Computed values

Compound  Space group  System  Theory  Remark  Result  observed
Cd3Hg3Se2Te4  Cm, #8  +2.4% uniaxial strain along [010]  Stillinger-Weber (force field)  -  atomic volume 32.0 Å³ per atom  -
h-BN  P63/mmc, #194  +2.4% biaxial strain in the (0001) plane  rev-vdW-DF2  -  atomic volume 9.4 Å³ per atom  unstrained BN (P63/mmc): volume = 9.04 Å³/atom (diffraction)
MgHg4STe4  I-4m2  -1.5% biaxial strain in the (001) plane  HSE06 hybrid DFT  -  calculated min. direct gap 0.465 eV; strain energy per atom 2.059 meV/atom; ⟨σ∥⟩ (tension positive) -0.672 GPa  -
La2PdSi  Amm2  -  r2SCAN meta-GGA  -  electronic density of states near the Fermi level (within about 0.2 eV) 0.562 states/eV per atom; average vF 2.392 10⁵ m/s; isotropically averaged Drude plasma energy 1.668 eV; direction-averaged ρλ 45.68 10⁻¹⁶ Ω m²  -
CaPbSe2  P4/mmm, #123  on the lattice of SrPbSe2  r2SCAN meta-GGA  without LO-TO splitting  highest Γ-point phonon frequency 128 cm^-1  -
MgCd3S2Se2  R3m, #160  -  optB86b-vdW  -  calculated min. direct gap 0.850 eV  -
Mg3ZnSe3Te  Cm, #8  -  DFT (PBEsol)  -  static εr 8.5  -
3R-WS2  R3m  +4.5% shear strain between [1-100] and [11-20]  rev-vdW-DF2  -  wavenumber of the lowest-lying optical phonon at the Brillouin zone centre (negative if imaginary) 286.8 cm^-1; lattice thermal conductivity (κxx + κyy + κzz)/3 at 300 K 116.8 W m⁻¹ K⁻¹; phonon thermal conductivity κph in the plane normal to c at 300 K 173.7 W m⁻¹ K⁻¹; average lattice thermal conductivity of the isotopically pure crystal at 300 K 152.9 W m⁻¹ K⁻¹  unstrained WS2 (P63/mmc): thermal conductivity = 53 W/(m K) (bilayer), thermal conductivity = 124 W/(m K) (in the basal plane, 295 K)
MgPb2SnS4  P2/m, #10  -  r2SCAN meta-GGA  -  ΔEf -0.81 eV atom⁻¹  -
Ba2SrCaTa2O9  P-3m1  -  r2SCAN meta-GGA  -  calculated density 6.954 g/cm3; avg. NN distance rNN 2.170 angstrom; unit-cell edge length a 5.854 angstrom; c-axis length 7.307 angstrom; mean Ba–neighbor distance (12 nearest neighbors) 2.975 angstrom; mean Sr–neighbor distance (12 nearest neighbors) 2.899 angstrom  -
CuHf2As3  P-4m2, #115  -  WC  -  electronic density of states near the Fermi level (within about 0.2 eV) 0.385 states/eV per atom  -
MgZn7S6Se2  P3m1, #156  -  HSE06 hybrid DFT  doubtful: it includes the strain energy of another functional's geometry  ΔEf -1.01 eV atom⁻¹  -
Y6C3SeS2  C2/m, #12  -  HISS  -  enthalpy of mixing ΔH_mix from the R-3m end members Y2CS and Y2CSe 5.172 meV/atom  -
Ir4NiSi2  R-3m, #166  +4.5% biaxial strain in the (0001) plane  vdW-DF2  -  electronic density of states near the Fermi level (within about 0.2 eV) 0.659 states/eV per atom  -
MoAl  P63/mmc  -  DFT-LDA  -  electronic density of states near the Fermi level (within about 0.2 eV) 0.653 states/eV per atom; average vF 5.784 10⁵ m/s  -
ScIn2AlN4  Pmm2, #25  -  r2SCAN meta-GGA  -  hole eff. mass (directional harmonic avg.) 0.535 m0  -
SnSi3  Imm2, #44  -0.8% uniaxial strain along [001]  r2SCAN meta-GGA  -  strain energy per atom 0.646 meV/atom; longitudinal stress in uniaxial tension (+) or compression (−) -1.104 GPa  -
Zr3Pt4P4  I-42m, #121  -  vdW-DF3-opt1  doubtful: it includes the strain energy of another functional's geometry  ΔEf -0.80 eV atom⁻¹  -
MoPd4  R-3m, #166  +1.5% biaxial strain in the (0001) plane  HSE06 hybrid DFT  -  calculated Eg 0.00 eV  -
BaCrO3  Pm-3m, #221  on the lattice of BaMoO3  DFT (PBEsol)  without LO-TO splitting  highest Γ-point phonon frequency 400 cm^-1  -
FrAgCu2Te2  C2/m  -  r2SCAN meta-GGA  -  mean high-frequency relative permittivity 5.210; orientationally averaged refractive index in the long-wavelength limit 2.283  -
CaAg2Se2  P-3m1, #164  -  vdW-DF-C09  without LO-TO splitting  highest Γ-point phonon frequency 201 cm^-1  -
BaCuO2  Cmcm  -  PBEsol+DMFT  -  largest long-lived d-shell local moment in the paramagnetic state 0.773 Bohr magnetons; largest instantaneous d-shell magnetic moment 0.912 Bohr magnetons  -
Ir5Ni  P4/mmm, #123  -2% biaxial strain in the (110) plane  SevenNet-0 (machine-learned potential)  -  strain energy per atom 8.345 meV/atom; ⟨σ∥⟩ (tension positive) -5.012 GPa  -
FeB-type HfSi  -  -  AM05  -  atomic volume 16.6 Å³ per atom  volume = 16.97 Å³/atom (diffraction)
TlPbTeBr  R3m, #160  -  PET-OMAD-S (machine-learned potential)  -  elastic modulus C44 13.66 GPa; Poisson's ratio νH in the Hill approximation 0.338; polycrystalline longitudinal elastic wave velocity vl 2.288 km/s; transverse acoustic velocity vT in polycrystalline form 1.132 km/s; Debye temperature from elastic wave velocities 116.0 K  -
BaSnO3  C2/m, #12  on the lattice of PbSnO3  HSE06 hybrid DFT  -  calculated min. direct gap 4.189 eV  unstrained BaSnO3 (cubic perovskite, Pm-3m): smallest direct gap = 3.1 eV (single crystal, optical transmission)
HfZnAl2  I4/mmm, #139  on the lattice of TaZnAl2  BEEF-vdW  -  electronic density of states near the Fermi level (within about 0.2 eV) 0.644 states/eV per atom; average vF 4.810 10⁵ m/s; isotropically averaged Drude plasma energy 5.500 eV; basal-plane Drude plasma energy ħω_p 5.451 eV; free-carrier plasma energy in the c direction 5.597 eV; direction-averaged ρλ 9.527 10⁻¹⁶ Ω m²  -
LaPtSi2  R-3m, #166  -  PET-OMAD-S (machine-learned potential)  -  modulus of rigidity (Hill average) 55.12 GPa; modulus of elasticity (Hill average) 142.2 GPa; elastic modulus C11 226.4 GPa; elastic modulus C12 97.07 GPa; elastic modulus C13 63.81 GPa; elastic modulus C33 147.2 GPa  -
Ti4CAs2N  P-3m1, #164  -  DFT (PBEsol)  -  electronic density of states near the Fermi level (within about 0.2 eV) 0.505 states/eV per atom; modulus of rigidity (Hill average) 89.19 GPa; modulus of elasticity (Hill average) 231.1 GPa; elastic modulus C11 254.3 GPa; elastic modulus C12 157.8 GPa; elastic modulus C13 137.7 GPa  -
Sr2GeSiN4  I-4, #82  -  DFT (PBEsol)  -  elastic modulus C13 93.81 GPa; elastic modulus C33 125.4 GPa; elastic modulus C44 83.80 GPa; Poisson's ratio νH in the Hill approximation 0.278; polycrystalline longitudinal elastic wave velocity vl 6.497 km/s; transverse acoustic velocity vT in polycrystalline form 3.601 km/s  -
TiTaC  P21/m, #11  -  vdW-DF2  -  ΔEf -0.60 eV atom⁻¹  -